Q: What does r²SCAN+rVV10 give for MoOCl2 (No. 12)?
A: The spin magnetic moment of Mo is 0.34 Bohr magnetons.

Measurements on KCu3S2 (C2/m) find a = 14.773, b = 3.946, c = 8.182 Å (single crystal, X-ray diffraction, on the paper's own axes).
Q: What does revPBE give for KCu3S2 (No. 12)?
A: The a is 14.811 Å, the cell parameter along the b axis is 3.962 Å, the c-axis lattice parameter is 8.548 Å and the crystallographic angle β is 113.62 deg.

In experiments on KF (Fm-3m), the bulk modulus is 30.5 GPa (rocksalt, 293 K).
Q: What does SCAN give for carobbiite (KF)?
A: The bulk modulus B is 37 GPa.

When Tm2S3 (cubic) is measured, the band gap is 2.43 eV.
Q: What does vdW-DF3-opt2 give for bixbyite-type Tm2S3 (remark: 4f levels left out)?
A: The computed Eg is 2.15 eV.

Q: What does revPBE give for TiCl4 (No. 14) (remark: it relaxed far from the starting structure)?
A: The a is 12.644 Å, the cell parameter along the b axis is 8.103 Å, the c-axis lattice parameter is 12.761 Å and the crystallographic angle β is 103.53 deg.

In the lab, AgCd2GaS4 (Pmn21) shows a volume of 23.30 Å³/atom (293 K, diffraction).
Task: estimate the DFT (r2SCAN) result for wurtz-stannite AgCd2GaS4.
Answer: cell volume per atom 23.4 Å^3/atom

In experiments on NbAu2 (P6/mmm), a = 4.61, c = 2.72 Å (diffraction).
Task: estimate the AM05 result for NbAu2 (No. 191).
Answer: a 4.614 Å and c-axis lattice parameter 2.724 Å

In experiments on K3Cu3Th2S7 (Cmcm), the optical gap is 2.49 eV (at an unstated temperature, by optical spectroscopy).
Q: What does hybrid DFT (HSE06) give for K3Cu3Th2S7 (Cmcm)?
A: The computed Eg is 2.43 eV.

As measured, TiS3 (P21/m) has a band gap of 1.3 eV.
Q: What does DD-r²SCANH give for TiS3 (No. 11) (r2SCAN+rVV10 optimized structure)?
A: The computed smallest direct band-gap energy Eg,dir is 1.11 eV.

Experimentally, CuBr (F-43m) has a refractive index of 2.09 (at 656 nm).
Task: estimate the hybrid DFT (HSE06) result for zinc-blende CuBr (at the r2SCAN geometry) (remark: on the structure from r²SCAN, of the electrons alone, at long wavelengths).
Answer: optical refractive index 2.06 and birefringence Δn 0.000

Task: estimate the r²SCAN+D4 result for inverse spinel MgIn2S4 (No. 74).
Answer: computed smallest direct band-gap energy Eg,dir 1.57 eV

Experiment gives GaNb4S8 (F-43m) a = 10.02 Å (X-ray diffraction).
Q: What does BLYP give for GaNb4S8 (F-43m)?
A: The a is 10.278 Å.

Task: estimate the G0W0@r²SCAN, plus r²SCAN's shift by spin-orbit coupling result for Pb3Bi(PO4)3 (No. 9) (at the r2SCAN geometry).
Answer: computed smallest direct band-gap energy Eg,dir 5.21 eV

In the lab, LiPd2Ge (Fm-3m) shows a = 6.008 Å (Heusler L21, 300 K, powder XRD).
Q: What does optB86b-vdW give for full-Heusler LiPd2Ge?
A: The a is 6.033 Å.

When KBr (Fm-3m) is measured, the static permittivity is 4.78 (bulk).
Q: What does revPBE+D3 give for NaCl-type KBr?
A: The static dielectric constant is 5.0.

In experiments on GdFeO3 (Pnma), the bulk modulus is 182 GPa (GdFeO3-type perovskite, isothermal, from high-pressure compression).
Task: estimate the revPBE result for GdFeO3 (Pnma).
Answer: bulk modulus B 155 GPa

As measured, YbP (Fm-3m) has an ordered moment of 0.79 μB (for Yb).
Q: What does DFT (PBEsol) give for rock-salt YbP?
A: The spin magnetic moment of Yb is 0.00 Bohr magnetons.

Task: estimate the r²SCAN+D3 result for cubic LaH2.
Answer: total magnetic moment per atom 0.00 Bohr magnetons per atom

When ZnGeAs2 (I-42d) is measured, the volume is 22.40 Å³/atom (diffraction).
Task: estimate the BLYP result for chalcopyrite ZnGeAs2.
Answer: cell volume per atom 25.0 Å^3/atom

In the lab, Co2TiSn (Fm-3m) shows a formation enthalpy of -154 kJ/mol (powder, 298 K, high-temperature direct synthesis calorimetry).
Task: estimate the r²SCAN+rVV10, corrected for spin-orbit coupling result for Heusler Co2TiSn.
Answer: formation enthalpy -0.40 eV/atom

Measurements on Ag2MoO4 (Fd-3m) find a volume of 14.45 Å³/atom (298 K, diffraction).
Task: estimate the r²SCAN+D3 result for Ag2MoO4 (Fd-3m) (remark: D3 may have made this false).
Answer: cell volume per atom 14.1 Å^3/atom

Experiment gives Sr2RuO4 (I4/mmm) a volume of 13.60 Å³/atom (diffraction).
Q: What does MS2 give for layered perovskite Sr2RuO4 (No. 139)?
A: The cell volume per atom is 13.7 Å^3/atom.

As measured, CuP2 (P21/c) has a band gap of 1.55 eV (optical absorption edge at room temperature).
Q: What does r²SCAN0 give for CuP2 (P21/c)?
A: The computed Eg is 2.35 eV.

Experimentally, BaSn2S5 (Pccn) has a volume of 25.21 Å³/atom (293 K, diffraction).
Q: What does BEEF-vdW give for BaSn2S5 (Pccn)?
A: The cell volume per atom is 27.0 Å^3/atom.